Computed values

Co3NiIn12 in Amm2 (at 3 GPa) was studied in SG4, where its density of electronic states g(E) within roughly 0.4 eV on either side of the Fermi level equals 0.431 states/eV per atom.
In experiments on TlSbP2S6 (P21), the band gap is 2.34 eV (powder, diffuse reflectance). TlSbP2S6 in P2_1 was studied in r2SCAN, where its calculated direct band gap equals 2.397 eV.
RbCdInCl6 in P312 was studied in r2SCAN, where its conduction-band effective mass equals 0.66 m_0.
Within PBEsol, Al3GaP4S12Se4 in P1 is found to have a conduction-band effective mass of 0.70 m_0.